First-principles data

Within HSE06@PBE, the zinc-blende ZnS (1 1 0) surface (5.8 Å thick layer) is found to have a calculated band gap of 3.5 eV. Experiment gives bulk ZnS (F-43m) a band gap of 3.7 eV (295 K, optical transmission). Within vdW-DF-cx, lanthanum yttrium oxide (LaYO3) (#156) is found to have a calculated band gap of 4.0 eV. The (001) surface of orthorhombic NaO4Cl (Cmcm) (7.1 Å film) was studied in DFT-PBEsol, where its calculated band gap equals 5.6 eV. Within HSE06@PBE, a (1 0 0)-oriented surface of argutite (germanium dioxide) (6.6 Å thick layer) is found to have a calculated band gap of 4.0 eV. Experiment gives bulk GeO2 (rutile, P42/mnm) a band gap of 4.6 eV. A (11-20)-oriented surface of lanthanum lutetium oxide (LaLuO3) (#156) (3.8 Å thick layer) was studied in HSE06@PBE, where its calculated band gap equals 4.4 eV. Experimentally, bulk LaLuO3 (perovskite, Pnma) has an optical gap of 5.6 eV. the ilmenite-type lithium niobate (10-11) surface (#148) (4.3 Å thick layer) was studied in HSE06@PBE, where its calculated band gap equals 5.0 eV. Experimentally, bulk LiNbO3 (trigonal, R3c) has a band gap of 4.0 eV. HfSn2SiO8 (#47) was studied in DFT-HSE06, where its calculated band gap equals 3.4 eV. Within SCAN, the BaAlSi (11-20) surface (#187) (4.3 Å thick layer) is found to have a calculated band gap of 0.0 eV.